| compound | space group | system | method | result | expt. |
|---|---|---|---|---|---|
| Cu3Au-type NbIr₃ | - | - | DFT (PBE) | mean atomic volume 15 Å³ per atom | volume 14.75 Å³/atom (diffraction) |
| potassium thioantimonate | I4̄3m | - | DFT (PBEsol) | elastic stiffness constant C11 39.74 GPa; elastic stiffness constant C12 5.55 GPa; elastic stiffness constant C44 -2.09 GPa | - |
| TiFe | Pm3̄m | - | DFT (PBEsol) | mean atomic volume 12 Å³ per atom | volume 13.18 Å³/atom (diffraction) |
| W₃Mo₅N₈ | P3m1 | uniaxial [0001] strain of +1.6% | r2SCAN meta-GGA | cell length a 2.840 Å; lattice parameter c 23.34 Å; crystallographic density Dx 11.65 g/cc; average distance from each atom to its closest neighbor 2.161 Å; min. N–1NN distance 2.128 Å; first-shell N bond distance (max.) 2.282 Å | - |